DFT results

Within hybrid DFT (HSE06), Pb2Ge3C (Cm) (at 4 GPa) is found to have a volume of 22.5 Å³ per atom.

IrPt2 (C2/m) was studied in hybrid DFT (HSE06), where its volume equals 14.7 Å³ per atom.

Ca4As2ClBr (P2/m) was studied in r2SCAN+rVV10+SOC, where its volume equals 27.0 Å³ per atom.

Within vdW-DF2, CdZn5Te6 (R3m) is found to have a volume of 33.4 Å³ per atom.

Within hybrid DFT (HSE06), Sr3Sc2O7 (I4/mmm) is found to have a volume of 14.5 Å³ per atom.

Within SevenNet-0 (machine-learned potential), Cd3Ga3Sb3SeS2 (Cm) is found to have a volume of 28.9 Å³ per atom.

Within r2SCAN+D3(BJ)-ATM+SOC, CsAg2I3 (Immm) is found to have a volume of 38.1 Å³ per atom. Experiment gives CsAg2I3 (Pnma) a volume of 39.52 Å³/atom (diffraction).

Within HSE06+D3(BJ), NbOClBr2 (C2) (-0.8% uniaxial strain along [100]) is found to have a volume of 24.3 Å³ per atom.

Within PET-MAD-S 1.6 (machine-learned potential), GaNbO4 (C2/m) (+0.75% biaxial strain in the (001) plane) is found to have a volume of 12.6 Å³ per atom. In experiments on unstrained GaNbO4 (C2), the volume is 12.59 Å³/atom (diffraction).

NiZnGa (Imma) was studied in DFT-PBEsol, where its volume equals 14.6 Å³ per atom.

Within DFT (r2SCAN), TiV2Ir (P42/mmc) is found to have a volume of 14.1 Å³ per atom.

Within DFT-PBEsol, ordered Hg0.75Cd0.25S (P-43m) is found to have a volume of 25.2 Å³ per atom.

InGa2AlAs4 (R3m) was studied in PET-MAD-S 1.6 (machine-learned potential), where its volume equals 24.2 Å³ per atom.

Within MACE-MPA-0 (machine-learned potential), Sn2SeS3 (R-3m) (-1.2% biaxial strain in the (0001) plane) is found to have a volume of 24.3 Å³ per atom.

Within MACE-MPA-0 (machine-learned potential), Zn2TeSe (Cm) (+1.6% biaxial strain in the (001) plane) is found to have a volume of 31.6 Å³ per atom.

Ti2Sn (P63/mmc) (+1.5% biaxial strain in the (0001) plane) was studied in r2SCAN-L, where its volume equals 18.7 Å³ per atom. In experiments on unstrained Ti2Sn (P63/mmc), the volume is 17.81 Å³/atom (diffraction).

Ti3Mo3Ge2Si (P-62m) (+2% uniaxial strain along [0001]) was studied in hybrid DFT (HSE06), where its volume equals 15.4 Å³ per atom.

SnPbMg2SeTe3 (Pm) was studied in DFT (r2SCAN), where its volume equals 33.5 Å³ per atom.

ordered NaBr0.5Cl0.5 (Cmmm) was studied in DFT (r2SCAN), where its volume equals 33.3 Å³ per atom.

CaMg5Se6 (C2/m) (+1% biaxial strain in the (100) plane) was studied in r2SCAN+rVV10, where its volume equals 21.5 Å³ per atom.

K2TlVSe4 (I-42m) (at 0.5 GPa) was studied in DFT (r2SCAN), where its volume equals 29.9 Å³ per atom.

Sr3Ca3CoCu2Al3 (Cm) (at 1 GPa) was studied in hybrid DFT (HSE06), where its volume equals 30.0 Å³ per atom.

Within DFT (r2SCAN), ordered Sn0.125Si0.875 (P-4m2) is found to have a volume of 21.7 Å³ per atom.

In4NSb3 (Pmm2) was studied in DFT-PBEsol, where its volume equals 28.5 Å³ per atom.